r2SCAN+U gives MnCsF4 (space group P4/n, No. 85) (remark: the magnetic order is undecided) a max. atomic moment of 3.29 μB and a spontaneous magnetization of 0.46 T. In the lab, it shows an ordered moment of 4 μB (for Mn, 2.2 K, neutron powder diffraction).

r2SCAN predicts that Be2MgN2 (space group P-3m1, No. 164) has a formation energy of -1.21 eV atom⁻¹.

r2SCAN predicts that Pt2Ir3Ni4Ta3 (space group P-1, No. 2) has a magnetic moment per atom of 0.00 μ_B/atom.

r2SCAN+U gives Al2VO8P (space group P21212, No. 18) an average volume per atom of 16.3 A^3/atom.

r2SCAN+rVV10 predicts that MoK2Br6 (space group P4/mnc, No. 128) has a magnetic moment per atom of 0.00 μ_B/atom.

r2SCAN+U predicts that NiAcF6 (space group C2/m) has a density ρ of 6.59 g/cm³ and an E_compound − E_competing phases of -1 meV per atom.

r2SCAN linear response, Monte Carlo gives MnCoI4 (space group P2221, No. 17) (transition: Néel) an AFM transition temperature T_N from linear-response Jij of 130 K.

r2SCAN predicts that Re5CeB4 (space group P2/m, No. 10) has a formation energy of -0.22 eV atom⁻¹.

r2SCAN+rVV10 predicts that Ti3La2Li2O10 (space group I4/mmm, No. 139) has a formation energy of -3.41 eV atom⁻¹.

r2SCAN+U gives GdMgAlTiO6 (space group Pc) a calculated minimum direct band gap of 3.77 eV.

HSE06 predicts that SnZn2Ca2N4 (space group R-3m, No. 166) has a calculated electronic band gap of 1.95 eV.

r2SCAN+U predicts that WAgF8 (space group P21/m, No. 11) has a formation energy of -2.32 eV atom⁻¹.

PBEsol against the same mixture predicts that HfRb2CsF7 (space group P4/mbm, No. 127) (compare: mixture) has a PBEsol decomposition energy ΔE_decomp (compound minus competing-phase mixture) of 20 meV per atom.

r2SCAN predicts that Sn5NbCs2 (space group Cmcm, No. 63) has a formation energy of -0.20 eV atom⁻¹.

PBE predicts that Tl3AsO4 (space group P63) has a calculated electronic band gap of 2.63 eV.

r2SCAN gives TcOsLaO6 (space group P-31c, No. 163) a density ρ of 7.05 g/cm³, an E_compound − E_competing phases of 15 meV per atom and an atomization energy per atom of 6.01 eV atom⁻¹.

DD-r2SCANH with spin-orbit coupling gives CsCaBi (space group P4/nmm) a bandgap difference (lowest direct − fundamental, DD-r2SCANH) of 0.12 eV.

r2SCANh predicts that Rb4TeO5 (space group I4, No. 79) has a magnetic moment per atom of 0.00 μ_B/atom.

PBE predicts that double perovskite MoMgBa2O6 has an average volume per atom of 13.6 A^3/atom.

r2SCAN+U gives Fe2NiF6 (space group C2/m, No. 12) an average volume per atom of 12.4 A^3/atom.

r2SCAN+D4 gives arsenic pentachloride (AsCl5) (space group Pmmn, No. 59) a calculated minimum direct band gap of 1.64 eV.

r2SCAN+rVV10 gives NbVO4H (space group P21, No. 4) a max. atomic moment of 1.91 μB, a spontaneous magnetization of 0.00 T and an energy change from FM to the most stable non-FM ordering of -1.2 meV per magnetic atom.

r2SCAN+U+rVV10 gives iron(II) fluoride (FeF2) (space group P-31m, No. 162) a density ρ of 4.37 g/cm³ and an E_compound − E_competing phases of 51 meV per atom. Experiment gives FeF2 (rutile, P42/mnm) a density of 4.28 g/cm³.

r2SCAN gives rock-salt tin arsenide a formation energy of -0.05 eV atom⁻¹.

a study of an altermagnet's splitting in HSE06 (with r2SCAN's k-mesh correction) gives Cu2Mn2AsP (space group C222, No. 21) (remark: from a coarse k-mesh) a mean AM spin splitting at the HSE06 level of 0.173 eV.

r2SCAN+rVV10 predicts that BeBaSi2Te6 (space group I4/mcm, No. 140) has a formation energy of -0.55 eV atom⁻¹.

r2SCAN gives Fe2Mn3Si3 (space group P63/mcm, No. 193) an exothermicity of the F2 uptake reaction of 8.39 eV per molecule and a first-step gravimetric F2 capacity of 31.6 %.

r2SCAN+rVV10 predicts that Rb8Pd3Sb8 (space group C2/m) has a magnetic moment per atom of 0.00 μ_B/atom.

r2SCAN+U gives OsMnO4 (space group P21/c, No. 14) a max. atomic moment of 3.65 μB, a spontaneous magnetization of 0.56 T, an unsigned degree of spin polarisation at EF of 38 % and an energy change from FM to the most stable non-FM ordering of 30 meV per magnetic atom.

spin-polarised G0W0@HSE06 (with PBE+U's spin-orbit coupling added) gives MnAgF3 (space group R-3c, No. 167) (start: HSE06) a fundamental gap from one-shot GW on top of HSE06 including spin–orbit effects of 4.75 eV and a CBM spin splitting (G0W0+SOC, HSE06 starting point) of 0.00 eV.

r2SCAN+rVV10 predicts that RhRbOF4 (space group C2/m, No. 12) has a bulk modulus of 47 GPa.

r2SCAN predicts that Ti2LaSrO6 (space group I-42m, No. 121) has an average volume per atom of 12.0 A^3/atom.